First-principles data

Q: What does DFT (r2SCAN) give for BaInO₃ in Pm-3m, cubic?
A: The cell volume per atom is 15.1 A^3/atom.

Task: estimate the DFT-PBEsol result for TiVRe₂ in Fm-3m, cubic.
Answer: cell volume per atom 14.1 A^3/atom

Task: estimate the DFT (r2SCAN) result for MnCoB₂ in Pmn2₁, orthorhombic.
Answer: cell volume per atom 8.0 A^3/atom

Q: What does r2SCAN+rVV10 give for PbTe₂ in Pa-3, cubic?
A: The cell volume per atom is 37.8 A^3/atom.

Q: What does rev-vdW-DF2 give for SnSb2Te4 in R-3m?
A: The cell volume per atom is 32.5 A^3/atom.
As measured, it has a volume of 31.94 Å³/atom (diffraction).

Q: What does rev-vdW-DF2 give for TlPb₂BiAsF₅ in P3m1, trigonal?
A: The cell volume per atom is 22.0 A^3/atom.

Q: What does r2SCAN+rVV10 give for Cs₂MgHg₂Te₄ in Ibam, orthorhombic?
A: The cell volume per atom is 37.8 A^3/atom.

Task: estimate the r2SCAN+U result for MgF₂ in Pnma, orthorhombic.
Answer: cell volume per atom 11.6 A^3/atom
In experiments on MgF2 (P42/mnm), the volume is 10.87 Å³/atom (diffraction).

Task: estimate the r2SCAN+rVV10 result for LiGeB₆ in Cmce, orthorhombic.
Answer: cell volume per atom 9.0 A^3/atom

Q: What does HSE06+D3 give for Li₄Be₂As₂S in P-3m1, trigonal?
A: The cell volume per atom is 13.8 A^3/atom.

Q: What does DFT (r2SCAN) give for ZnAs2 in P21/c?
A: The cell volume per atom is 23.3 A^3/atom.
When ZnAs2 (P21/c) is measured, the volume is 23.29 Å³/atom (diffraction).

Task: estimate the rev-vdW-DF2 result for Pb3BiAuSeS4 in Cm.
Answer: cell volume per atom 26.9 A^3/atom